formula & space group & case & functional & remark & result & experiment \\
\hline
LaCuOS & P4/nmm & on the r2SCAN structure & PBEsol-1/2 & - & computed band-gap energy 2.76 eV & band gap = 3.14 eV (tetragonal, direct) \\
D03 GaFe₃ & #225 & - & MS2 & - & magnetization M 0.59 Bohr magnetons per atom & - \\
rhombohedral Cr₂O₃ & #167 & geometry optimized at the r²SCAN+U level & LC-ωPBE & - & computed band-gap energy 10.18 eV & band gap = 3.4 eV \\
spinel Cr₂CoO₄ & - & geometry optimized at the r²SCAN+U level & RPA & - & cohesion energy 5.07 eV/atom & - \\
monoclinic AlCaSiN₃ & #9 & - & vdW-DF2 & - & computed direct band gap 3.43 eV & AlCaSiN3 (Cmc21): optical gap = 5.3 eV (powder, absorption edge, approximate, diffuse reflection) \\
chalcopyrite MnGeP₂ & - & - & rev-vdW-DF2 & - & volume 20.0 A^3/atom & - \\
rhombohedral BiFeO3 & R3c & - & PBE0 & - & computed band-gap energy 4.30 eV & - \\
demicheleite-(Cl) (BiSCl) & - & - & HSE06 hybrid DFT & it relaxed far from the starting structure & computed band-gap energy 2.72 eV & band gap = 1.89 eV (SbSI type) \\
Na2In2GeSe6 & Cc & on the r2SCAN+rVV10 structure & GLLB-SC & - & computed band-gap energy 2.69 eV & band gap = 2.47 eV (powder, UV-vis-NIR diffuse reflectance) \\
orthorhombic LuFeO3 & Pnma & - & HSE06+D3 & - & m_spin(Fe) 3.96 μ_B & LuFeO3 (P63cm): ordered moment = 2.84 μB (for Fe, at 6 K, by neutron diffraction, on a bulk sol-gel sample) \\
delafossite CuAlO2 & R-3m & - & PBE+D3 & of the electrons alone, at long wavelengths & optical index n 2.38; birefringence Δn 0.343 & - \\
Na & Im-3m & - & PBE+D3 & - & a 4.081 Å & a = 4.291 Å (cI2) \\
cubic SnNb₃ & - & - & DFT (PBE) & - & formation energy -0.17 eV/atom & NbSn0.3333 (alloy, Pm-3n): formation enthalpy = -21.59 kJ/mol (298 K, Knudsen effusion mass spectrometry at high temperature) \\
monoclinic ZrS₃ & #11 & - & RPBE & - & computed direct band gap 1.23 eV & smallest direct gap = 2.57 eV (ZrSe3 type, single crystal, E perpendicular to b, optical absorption) \\
hexagonal IrSi₃ & #186 & - & r2SCANh & - & a 4.716 Å; c-axis lattice parameter 6.385 Å & a = 4.35, c = 6.63 Å (hexagonal) \\
orthorhombic FeLa₄Sb₂Se₁₀ & #57 & - & r2SCAN+D3 & D3 may have made this false & formation energy -1.53 eV/atom & - \\